Simulation summary

When WO3 (P4/nmm) is measured, the volume is 13.83 Å³/atom (diffraction). tetragonal WO₃ (space group P4/nmm) was studied in rev-vdW-DF2, where its atomic volume equals 13.9 Å³ per atom.
Nb4Se3 (space group R-3m) (on the lattice of Bi4Se3) was studied in rev-vdW-DF2, where its density of states N(E) averaged over approximately EF ± 0.2 eV equals 0.526 states/eV per atom.
Within GGA-PBEsol, CoPdCu (space group P3̄m1) (+1.5% (0001) biaxial strain) is found to have a density of states N(E) averaged over approximately EF ± 0.2 eV of 0.961 states/eV per atom, a spin polarization around the Fermi energy of -64.47 %, a maximum atom-resolved spin moment of 1.869 μ_B and a strain energy of 5.231 meV per atom.
Zn₂HfSiO₆ (space group R3) was studied in HSE06@PBE, where its calculated min. direct gap equals 5.395 eV.
Within GGA-PBEsol, RuRhAl₂ (space group Fm3̄m) is found to have an atomic volume of 13.2 Å³ per atom.
alpha-Bi ([11̄00], [0001] shear strain component = +1.5%) was studied in LDA, where its strain energy equals 0.382 meV per atom and its shear stress τ equals 0.289 GPa.
Within PET-OMAD-S (machine-learned potential), Al₅InAsSb₅ (space group Cm) is found to have a K0 of 51 GPa.
ordered HgSe₀.₅Te₀.₅ (space group P4̄m2) was studied in PBE0 (remark: doubtful: the k-mesh, or the interpolation on it, may be too coarse), where its calculated energy gap equals 0.00 eV.
Within PET-MAD-S 1.6 (machine-learned potential), PtPdTe₂Se₂ (space group P3m1) ([112̄0] axis strained uniaxially by +1%) is found to have an atomic volume of 23.4 Å³ per atom.
Within GGA-PBEsol, ordered Mg₀.₄Zn₀.₆O (space group R3m) (-1% (101̄0) biaxial strain) is found to have an a-axis lattice constant of 3.250 Å, a c-axis lattice parameter of 38.92 Å, a mass per unit volume of 4.593 g cm⁻³, an avg. NN distance rNN of 1.963 Å, a shortest center-to-vertex distance in the O coordination polyhedron of 1.959 Å and a longest O bond length in the first coordination shell of 1.980 Å.
ordered Mg₀.₅Zn₀.₅Si₀.₅Ge₀.₅O₃ (space group R3) was studied in GGA-PBE (remark: doubtful), where its directionally averaged hole effective mass (harmonic mean) equals 2.815 m_0.
Within HSE, Sm-123 (Ba₂SmCu₃O₇) (-3% (001) biaxial strain) is found to have a maximum atom-resolved spin moment of 4.913 μ_B.
Within r²SCAN, Cu2InGaO4 (space group P-3m1) (remark: without LO-TO splitting) is found to have an ω_max(Γ) of 740 cm^-1.
CdPbSTe (space group R3m) was studied in GGA-PBE, where its ΔHf equals -0.42 eV per atom.
RhCu (space group Cmmm) (P = 12 GPa) was studied in r²SCAN, where its density of states N(E) averaged over approximately EF ± 0.2 eV equals 1.139 states/eV per atom and its average vF equals 3.824 10⁵ m/s.
TiSi (space group Cmmm) (-1% biaxial strain in the (010) plane) was studied in MACE-MPA-0 (machine-learned potential), where its atomic volume equals 14.4 Å³ per atom.